Simulation summary

Crystal; Symmetry; Case; Method; Remark; Result; observed
CsLi₂Sb; Fm3̄m; -; MACE-MPA-0 (machine-learned potential); -; "elastic constant C11 57.82 GPa; elastic constant C12 10.47 GPa; elastic constant C44 -5.45 GPa"; -
InSb (indium monoantimonide); -; -; optB88-vdW; -; energy relative to the P4/mmm structure -190.8 meV/atom; -
WMoSe4; P-3m1; -1.5% uniaxial strain along [11-20]; MACE-MPA-0+D3(BJ) (machine-learned potential); -; volume 20.3 Å³/atom; -
NaCsClI; P4/mmm; -; DFT-PBEsol; -; mean electron effective mass 0.43 m_e; -
thenardite (disodium sulfate); Fddd; +1.5% biaxial strain parallel to (001); DFT-PBEsol; -; mean electron effective mass 0.53 m_e; -
Cu₂Al₂Se₃Te; C2; under uniaxial strain of +1.6% in the [100] direction; DFT-PBE; -; volume 23.8 Å³/atom; -
NiAuSn₈; C222; -; vdW-DF2; -; density of states within about 0.2 eV of the Fermi level 0.432 states/eV per atom; -
V2AlC MAX phase; P63/mmc; -; DFT-r2SCAN; -; "lattice constant a 2.886 Å; lattice constant c 13.12 Å; density 4.945 g/cm³; mean distance to the nearest neighbour 2.190 Å; shortest distance from Al to its first shell of neighbours 2.720 Å; longest distance from Al to its first shell of neighbours 2.886 Å"; a = 2.914, c = 13.141 Å (polycrystal, powder X-ray diffraction), density = 4.81 g/cm³ (polycrystal)
Ag₃Sb; Pmm2; -; DFT-PBEsol; -; formation energy 0.07 eV/atom; formation enthalpy = 0.841 kJ/mol (298.15 K, solid-state galvanic cell)
NbWSi; P6̄2m; -; WC; -; lowest optical phonon at the zone centre (negative if imaginary) 115.1 cm⁻¹; -
PbSi2N4; Cc; -; DFT-r2SCAN; doubtful: it includes the strain energy of another functional's geometry; formation energy -0.25 eV/atom; -
ZrGeSi₂O₈; C2/m; pressurized to 4 GPa; DFT-r2SCAN; -; hole mass (harmonic mean over directions) 1.492 m_e; -
B₂NP; Cmm2; -; PET-OMAD-S+D3(BJ) (machine-learned potential); -; lowest optical phonon at the zone centre (negative if imaginary) -47.44 cm⁻¹; -
CsRbGe2Br6; Pm; -; PET-MAD-S 1.6 (machine-learned potential); without LO-TO splitting; highest zone-center phonon frequency 227 cm-1; -
Pt₃Hg; Pm3̄m; +0.8% biaxial strain parallel to (111); DFT-PBEsol; -; lowest optical phonon at the zone centre (negative if imaginary) 97.51 cm⁻¹; -
Si2N2O; Cmc21; -; DFT-PBE; -; longest distance from Si to its first shell of neighbours 1.743 Å; -